Simulation summary

1. ScGaAlN3 (I4mm), Zn substituting for Al, under -2% of biaxial strain in the (001) plane, 1 in 5: MACE-MPA-0 (machine-learned potential) (remark: doubtful: it relaxed to a cell whose proportions differ from the given one's by over 8%) substitution energy 2.58 eV
2. tetragonal disodium acetylide(110) slab (I4₁/acd), 9.5 Å film: PBEsol computed smallest direct gap 3.275 eV
3. tetragonal PbSnTe₂(110) slab (P4/mmm), 9.7 Å film: PBE computed smallest direct gap 0.346 eV
4. rhombohedral GST-124 (R3m): HSE06 computed band gap 0.40 eV
5. trigonal AlGaInN₃ (P3m1), neutral Al-on-Ga antisite defect (Al_Ga) (site 1 of 2), 36-atom cell, from the pure elements: LDA (remark: doubtful: it includes the strain energy of another functional's geometry) defect formation energy -1.81 eV
6. orthorhombic GeSi (Imm2), S substituting for Ge (S_Ge), 1 in 16: MACE-MPA-0 (machine-learned potential) substitution energy 0.34 eV
7. rhombohedral cadmium tin diphosphide (R3m): PBE volume 26.5 Å³/atom
8. rhombohedral CdSSeZn (R3m): PBEsol+D3(BJ) (remark: doubtful: it includes the strain energy of another functional's geometry) energy of formation -0.64 eV/atom
9. chalcopyrite copper indium selenide(110) slab, 8.3 Å film: PBE+D3 ionization energy 4.80 eV; vs expt.: CuInSe2 (I-42d): ionisation energy 5.65 eV (single crystal, (011) face, photoelectron spectroscopy)
10. trigonal S₂SeTeZr₂ (P3m1), neutral Se-on-Te antisite defect (Se_Te), 24-atom cell, from the pure elements: PBE+D3(BJ) defect formation energy -0.69 eV
11. BN (F-43m): GFN1-xTB (tight binding) volume 5.9 Å³/atom; vs expt.: volume 5.91 Å³/atom (diffraction)
12. monoclinic In₂N₅Sc₃(100) slab (C2/m), 4.7 Å film: PBEsol work function 3.95 eV
13. FeB-type titanium monosilicide(100) slab (Pnma), 9.8 Å film: PBEsol density of states within about 0.2 eV of the Fermi level 0.587 states/eV per atom
14. Ru, (10-10) film, about 7 Å thick: PBEsol density of states within about 0.2 eV of the Fermi level 1.429 states/eV per atom
15. tetragonal CaO₆SrTiZr (I-4): PBEsol (remark: doubtful: it includes the strain energy of another functional's geometry) energy of formation -3.27 eV/atom
16. orthorhombic NiPdSi₂ (Pmn2₁): PBE (remark: doubtful: it includes the strain energy of another functional's geometry) energy of formation -0.47 eV/atom
17. CaSb2 (P21/m), (010) surface, 8.6 Å film: PBE work function 3.78 eV
18. monoclinic Ga₄SSe₂Te (P2/m), freestanding sheet, 1 layer: PBE+D3(BJ) computed smallest direct gap 1.480 eV
19. cubic CaMg₇Si₄ (P-43m): PBE computed widest gap near the Fermi level 0.327 eV, computed gap between filled and empty levels 0.327 eV
20. tetragonal zinc germanium diphosphide (P-4m2), neutral Ge vacancy (V_Ge), 32-atom cell, from the pure elements: PBEsol defect formation energy 3.92 eV
21. orthorhombic Co₂Fe₅ (Fmmm): PBE energy of formation -0.01 eV/atom
22. tetragonal CoMnTiV (P4mm): PBE computed band gap 0.00 eV
23. trigonal CuMgO₃Zn(11-20) slab (P3m1), 4.8 Å film: PBEsol density of states within about 0.2 eV of the Fermi level 0.352 states/eV per atom, spin polarisation near the Fermi level -78.28 %, largest spin moment on one atom 0.533 μB
24. zincblende zinc monosulfide (F-43m): PBE bulk modulus 70 GPa; vs expt.: bulk modulus 77.6 GPa (zincblende)
25. Zn2STe (P3m1): HSE06 computed smallest direct gap 1.268 eV
26. W3MoB8 (P3m1): PBE energy of formation -0.36 eV/atom
27. marcasite-type nickel diarsenide, Cu substituting for Ni (Cu_Ni), 1 in 8: r2SCAN density of states within about 0.4 eV of the Fermi level 0.363 states/eV per atom
28. orthorhombic GeSc₂Se₂Te₂ (Imm2): HSE06 computed smallest direct gap 1.074 eV
29. TiGePTe2 (R3m), sheet, 1 layer: PET-OMat-S (machine-learned potential) (remark: doubtful: it includes the strain energy of another functional's geometry) energy of formation -0.32 eV/atom
30. orthorhombic BiZn (Pbca), Pb substituting for Bi (Pb_Bi), 12.5% Pb: LDA lattice constant a 6.161 Å, lattice constant b 7.943 Å, lattice constant c 8.068 Å, mean distance from the doped site to its 5 nearest neighbours 2.854 Å, change in volume per atom -3.322 %
31. tetragonal Pb₄Se₅Sn(100) slab (I4/mmm), 8.5 Å film: LDA mean distance to the nearest neighbour 2.812 Å, distance between the film's outermost nuclei 6.332 Å, shortest distance between two atoms 2.761 Å
32. orthorhombic GeSiZr(010) slab (Fdd2), 9.1 Å film: PBE work function 3.48 eV